PET-OMat-S+D3(BJ) (machine-learned potential) predicts that an isolated sheet of Sn₅S₆Se₄ in C2/m (1 ML) has an E_f of -0.39 eV/atom. r2SCAN+SOC predicts that the strontium copper gallium silicide SrCuGaSi₂ in I-4m2 (remark: doubtful: it includes the strain energy of another functional's geometry) has an E_f of -0.34 eV/atom. r²SCAN gives RePt₃Fe₄ intermetallic in Fmm2 (remark: not the ground state; doubtful: it includes the strain energy of another functional's geometry) an E_f of -0.02 eV/atom. r2SCAN+rVV10 predicts that FeSeS in P2₁/c has an E_f of -0.48 eV/atom. TM gives MoWCo₃Pt₄ intermetallic in Cm (remark: doubtful: it includes the strain energy of another functional's geometry) an E_f of -0.17 eV/atom. r²SCAN gives ScCo₂ intermetallic in P6₃/mmc an E_f of -0.30 eV/atom. Measurements on ScCo2 (Fd-3m) find a formation enthalpy of -97.5 kJ/mol (give or take 0.022, by direct synthesis calorimetry). r2SCAN+SOC predicts that the tantalum niobium vanadium silicide Ta₃NbV₆Si₆ in Amm2 has an E_f of -0.64 eV/atom. r²SCAN gives LiBa₂Sr₂Bi₃O₁₂ in Fmmm an E_f of -2.00 eV/atom.